When Mg₄V₂O₉ (P3̄c1, trigonal) is calculated with r2SCAN+U, the κL along a at room temperature (BTE, r2SCAN+U) is 5.15 W/mK, the b-axis κL at room temperature from the phonon BTE with r2SCAN+U is 5.15 W/mK, the c-axis lattice thermal conductivity at room temperature from the Boltzmann transport equation with r2SCAN+U is 5.64 W/mK, the largest eigenvalue of κ_lat (r2SCAN+U, phonon BTE, T = 300 K) is 5.64 W/mK, the thermal-conductivity-weighted median phonon mean free path Λ50 at room temperature (Boltzmann transport, r2SCAN with Hubbard U) is 31.3 nm and the directionally averaged isotopically pure lattice thermal conductivity κ_lat at room temperature from the Boltzmann transport equation with r²SCAN+U is 5.37 W/mK. We ran r2SCAN+U on Gd₂MoO₆ (C2/c, monoclinic) (remark: without scattering by spins) and found that its κL along a at room temperature (BTE, r2SCAN+U) is 2.49 W/mK, its b-axis κL at room temperature from the phonon BTE with r2SCAN+U is 2.32 W/mK, its c-axis lattice thermal conductivity at room temperature from the Boltzmann transport equation with r2SCAN+U is 3.24 W/mK, its largest eigenvalue of κ_lat (r2SCAN+U, phonon BTE, T = 300 K) is 3.30 W/mK and its directionally averaged isotopically pure lattice thermal conductivity κ_lat at room temperature from the Boltzmann transport equation with r²SCAN+U is 2.71 W/mK. When CuGeO₃ (P2₁/c, monoclinic) is calculated with r2SCAN+U (remark: without scattering by spins), the κL along a at room temperature (BTE, r2SCAN+U) is 10.53 W/mK, the b-axis κL at room temperature from the phonon BTE with r2SCAN+U is 10.53 W/mK, the c-axis lattice thermal conductivity at room temperature from the Boltzmann transport equation with r2SCAN+U is 13.55 W/mK, the largest eigenvalue of κ_lat (r2SCAN+U, phonon BTE, T = 300 K) is 14.69 W/mK and the directionally averaged isotopically pure lattice thermal conductivity κ_lat at room temperature from the Boltzmann transport equation with r²SCAN+U is 11.85 W/mK. We ran r2SCAN+U on MgCo₂O₄ (Fd3̄m, cubic) and found that its κL along a at room temperature (BTE, r2SCAN+U) is 68.74 W/mK, its b-axis κL at room temperature from the phonon BTE with r2SCAN+U is 68.74 W/mK, its c-axis lattice thermal conductivity at room temperature from the Boltzmann transport equation with r2SCAN+U is 68.74 W/mK, its largest eigenvalue of κ_lat (r2SCAN+U, phonon BTE, T = 300 K) is 68.74 W/mK, its thermal-conductivity-weighted median phonon mean free path Λ50 at room temperature (Boltzmann transport, r2SCAN with Hubbard U) is 217.3 nm and its directionally averaged isotopically pure lattice thermal conductivity κ_lat at room temperature from the Boltzmann transport equation with r²SCAN+U is 69.62 W/mK. When CdMnSnO₄ (Imma, orthorhombic) is calculated with r2SCAN+U (remark: without scattering by electrons or spins), the κL along a at room temperature (BTE, r2SCAN+U) is 8.17 W/mK, the b-axis κL at room temperature from the phonon BTE with r2SCAN+U is 11.23 W/mK, the c-axis lattice thermal conductivity at room temperature from the Boltzmann transport equation with r2SCAN+U is 8.50 W/mK, the largest eigenvalue of κ_lat (r2SCAN+U, phonon BTE, T = 300 K) is 11.23 W/mK and the directionally averaged isotopically pure lattice thermal conductivity κ_lat at room temperature from the Boltzmann transport equation with r²SCAN+U is 9.40 W/mK. When double perovskite Ba₂MnMoO₆ is calculated with r2SCAN+U (remark: without scattering by spins), the κL along a at room temperature (BTE, r2SCAN+U) is 3.64 W/mK, the b-axis κL at room temperature from the phonon BTE with r2SCAN+U is 3.64 W/mK, the c-axis lattice thermal conductivity at room temperature from the Boltzmann transport equation with r2SCAN+U is 3.64 W/mK, the largest eigenvalue of κ_lat (r2SCAN+U, phonon BTE, T = 300 K) is 3.64 W/mK and the directionally averaged isotopically pure lattice thermal conductivity κ_lat at room temperature from the Boltzmann transport equation with r²SCAN+U is 3.66 W/mK. We ran r2SCAN+U on Ni3O4 (Cmmm) (remark: without scattering by spins) and found that its κL along a at room temperature (BTE, r2SCAN+U) is 17.40 W/mK, its b-axis κL at room temperature from the phonon BTE with r2SCAN+U is 18.24 W/mK, its c-axis lattice thermal conductivity at room temperature from the Boltzmann transport equation with r2SCAN+U is 35.57 W/mK, its largest eigenvalue of κ_lat (r2SCAN+U, phonon BTE, T = 300 K) is 35.57 W/mK and its directionally averaged isotopically pure lattice thermal conductivity κ_lat at room temperature from the Boltzmann transport equation with r²SCAN+U is 24.69 W/mK. We ran r2SCAN+U on MnO2 (Fd-3m) (remark: without scattering by spins) and found that its κL along a at room temperature (BTE, r2SCAN+U) is 49.58 W/mK, its b-axis κL at room temperature from the phonon BTE with r2SCAN+U is 49.58 W/mK, its c-axis lattice thermal conductivity at room temperature from the Boltzmann transport equation with r2SCAN+U is 49.58 W/mK, its largest eigenvalue of κ_lat (r2SCAN+U, phonon BTE, T = 300 K) is 49.58 W/mK and its directionally averaged isotopically pure lattice thermal conductivity κ_lat at room temperature from the Boltzmann transport equation with r²SCAN+U is 49.64 W/mK. In the lab, MnO2 (phase not stated) shows a thermal conductivity of 7.234 W/(m K) (298 K). In the lab, MnO2 (α, I4/m) shows a thermal conductivity of 0.65 W/(m K) (300 K, n-type, hydrothermally synthesized sample). We ran r2SCAN+U+rVV10 on ZrGeO3 (R-3) and found that its κL along a at room temperature (BTE, r2SCAN+U) is 8.38 W/mK, its b-axis κL at room temperature from the phonon BTE with r2SCAN+U is 8.38 W/mK, its c-axis lattice thermal conductivity at room temperature from the Boltzmann transport equation with r2SCAN+U is 2.21 W/mK, its four-phonon contribution to the total scattering rate of heat-carrying phonons at room temperature (BTE, r2SCAN+U) is 6.5 %, its thermal-conductivity-weighted median phonon mean free path Λ50 at room temperature (Boltzmann transport, r2SCAN with Hubbard U) is 60.0 nm and its directionally averaged isotopically pure lattice thermal conductivity κ_lat at room temperature from the Boltzmann transport equation with r²SCAN+U is 6.38 W/mK. When orthorhombic Mn₃V₂O₈ is calculated with r2SCAN+U (remark: without scattering by spins), the κL along a at room temperature (BTE, r2SCAN+U) is 4.01 W/mK, the b-axis κL at room temperature from the phonon BTE with r2SCAN+U is 3.68 W/mK, the c-axis lattice thermal conductivity at room temperature from the Boltzmann transport equation with r2SCAN+U is 4.53 W/mK, the largest eigenvalue of κ_lat (r2SCAN+U, phonon BTE, T = 300 K) is 4.53 W/mK and the directionally averaged isotopically pure lattice thermal conductivity κ_lat at room temperature from the Boltzmann transport equation with r²SCAN+U is 4.08 W/mK. We ran r2SCAN+U on Sr₂Cu(SeO₃)₃ (P1̄, triclinic) (remark: without scattering by spins) and found that its κL along a at room temperature (BTE, r2SCAN+U) is 1.40 W/mK, its b-axis κL at room temperature from the phonon BTE with r2SCAN+U is 1.24 W/mK, its c-axis lattice thermal conductivity at room temperature from the Boltzmann transport equation with r2SCAN+U is 1.51 W/mK, its largest eigenvalue of κ_lat (r2SCAN+U, phonon BTE, T = 300 K) is 1.59 W/mK and its directionally averaged isotopically pure lattice thermal conductivity κ_lat at room temperature from the Boltzmann transport equation with r²SCAN+U is 1.39 W/mK. We ran r2SCAN+U on NiGa2O4 (Imma) (remark: without scattering by spins) and found that its κL along a at room temperature (BTE, r2SCAN+U) is 35.77 W/mK, its b-axis κL at room temperature from the phonon BTE with r2SCAN+U is 35.39 W/mK, its c-axis lattice thermal conductivity at room temperature from the Boltzmann transport equation with r2SCAN+U is 36.80 W/mK, its largest eigenvalue of κ_lat (r2SCAN+U, phonon BTE, T = 300 K) is 36.80 W/mK and its directionally averaged isotopically pure lattice thermal conductivity κ_lat at room temperature from the Boltzmann transport equation with r²SCAN+U is 36.56 W/mK. In experiments on NiGa2O4 (alloy, Fd-3m), the thermal conductivity is 4 W/(m K) (film, 40 nm, 295 K, time-domain thermoreflectance) and the thermal conductivity is 9 W/(m K) (film, 50 nm, 295 K, time-domain thermoreflectance). We ran r2SCAN+U on Mg14FeVO16 (Pmmm) (remark: without scattering by spins) and found that its κL along a at room temperature (BTE, r2SCAN+U) is 21.59 W/mK, its b-axis κL at room temperature from the phonon BTE with r2SCAN+U is 24.57 W/mK, its c-axis lattice thermal conductivity at room temperature from the Boltzmann transport equation with r2SCAN+U is 20.38 W/mK, its largest eigenvalue of κ_lat (r2SCAN+U, phonon BTE, T = 300 K) is 24.57 W/mK and its directionally averaged isotopically pure lattice thermal conductivity κ_lat at room temperature from the Boltzmann transport equation with r²SCAN+U is 22.80 W/mK. When Zn₃MnFe₈O₁₆ (P4̄m2, tetragonal) is calculated with r2SCAN+U (remark: without scattering by spins), the κL along a at room temperature (BTE, r2SCAN+U) is 18.13 W/mK, the b-axis κL at room temperature from the phonon BTE with r2SCAN+U is 18.13 W/mK, the c-axis lattice thermal conductivity at room temperature from the Boltzmann transport equation with r2SCAN+U is 18.04 W/mK, the largest eigenvalue of κ_lat (r2SCAN+U, phonon BTE, T = 300 K) is 18.13 W/mK and the directionally averaged isotopically pure lattice thermal conductivity κ_lat at room temperature from the Boltzmann transport equation with r²SCAN+U is 18.28 W/mK. We ran r2SCAN+U on CsNiAsO4 (R-3) (remark: without scattering by spins) and found that its κL along a at room temperature (BTE, r2SCAN+U) is 4.62 W/mK, its b-axis κL at room temperature from the phonon BTE with r2SCAN+U is 4.62 W/mK, its c-axis lattice thermal conductivity at room temperature from the Boltzmann transport equation with r2SCAN+U is 1.42 W/mK, its largest eigenvalue of κ_lat (r2SCAN+U, phonon BTE, T = 300 K) is 4.62 W/mK and its directionally averaged isotopically pure lattice thermal conductivity κ_lat at room temperature from the Boltzmann transport equation with r²SCAN+U is 3.57 W/mK. When Mg₂Ni₃O₈ (C2/m, monoclinic) is calculated with r2SCAN+U, the κL along a at room temperature (BTE, r2SCAN+U) is 17.83 W/mK, the b-axis κL at room temperature from the phonon BTE with r2SCAN+U is 29.67 W/mK, the c-axis lattice thermal conductivity at room temperature from the Boltzmann transport equation with r2SCAN+U is 30.00 W/mK, the largest eigenvalue of κ_lat (r2SCAN+U, phonon BTE, T = 300 K) is 30.09 W/mK, the thermal-conductivity-weighted median phonon mean free path Λ50 at room temperature (Boltzmann transport, r2SCAN with Hubbard U) is 69.6 nm and the directionally averaged isotopically pure lattice thermal conductivity κ_lat at room temperature from the Boltzmann transport equation with r²SCAN+U is 25.79 W/mK.